Calculations on Cs2FeBrF6 in I4/mmm, tetragonal (+2.4% uniaxial strain along [110], other dimensions held) with MACE-MPA-0 (machine-learned potential) yield a strain energy of 1.159 meV per atom and a σ_uniaxial (tensile > 0) of 0.707 GPa. Calculations on K3AsP2 in C2/c, monoclinic (+1.6% uniaxial strain along [100], other dimensions held) with optPBE-vdW (remark: doubtful) yield a hole effective mass (harmonic mean over directions) of 2.452 mₑ. With GGA-PBEsol, we obtain for BaFePtP2 (barium iron platinum phosphide) in F222, orthorhombic a formation energy from the elements of -0.84 eV atom⁻¹. With r2SCAN meta-GGA, we obtain for Fe5CoNi in Cm (-4.5% biaxial strain in the (100) plane) a magnetic moment per atom of 2.37 μ_B/atom. With DFT-LDA, we obtain for the Ni-Ag-Cu-Al compound Ni2AgCuAl6 in P3m1, trigonal an average DOS within approximately ±0.2 eV of the Fermi level of 0.210 states/eV per atom. Calculations on Tl2LiMnH6 (thallium lithium manganese hydride) in P-3m1, trigonal (at 2 GPa) with GGA-PBEsol yield a magnetic moment per atom of 0.20 μ_B/atom. With TM, we obtain for the Fe-Co-Pt compound FeCo4Pt in F-43m, cubic (on the lattice of NbCo4Pt) a magnetic moment per atom of 1.73 μ_B/atom. With r2SCAN+rVV10, we obtain for FeGe4O4 in Ibam, orthorhombic a calculated density of 4.911 g/cm^3, a mean NN distance of 1.807 angstrom, a length of lattice vector c of 6.306 angstrom and a mean distance between the Ge site and its first-shell neighbors of 1.750 angstrom. With GGA-PBEsol, we obtain for bismuth arsenate (BiAsO4) in I41/a, tetragonal a V/N of 12.7 Å3/atom. Experiment gives it a volume of 12.58 Å³/atom (diffraction). Calculations on sulfur (S) in Cmcm, orthorhombic (at 4.5 GPa) with r2SCAN+D3(BJ) yield a V/N of 20.1 Å3/atom. Experimentally, S (Fddd) at ambient pressure has a volume of 25.76 Å³/atom (298 K, diffraction). Calculations on HgZn4SeTe4 in Cm with Stillinger-Weber (force field) yield a K_0 of 57 GPa. With WC, we obtain for TiNi6Si (titanium nickel silicide) in P4/mmm, tetragonal an average DOS within approximately ±0.2 eV of the Fermi level of 0.420 states/eV per atom. Calculations on HfFe4Zr in F-43m (on the lattice of HfFe4Pd) with r2SCAN meta-GGA yield a K_0 of 191 GPa. Calculations on antiperovskite Ca3SnO in Pm-3m (at 2 GPa) with mBEEF yield a V/N of 22.3 Å3/atom. As measured, Ca3SnO (Pm-3m) at ambient pressure has a volume of 22.59 Å³/atom (diffraction). With GGA-PBEsol, we obtain for Y2OsNiGe4 in Amm2 a Debye temperature derived from elastic moduli of 244.3 K. With PBEsol+DMFT, we obtain for MnSeTe in P3m1, trigonal a largest paramagnetic-state d-shell local moment at long times of 3.271 μ_B and a largest equal-time local magnetic moment of any d shell of 3.485 μ_B.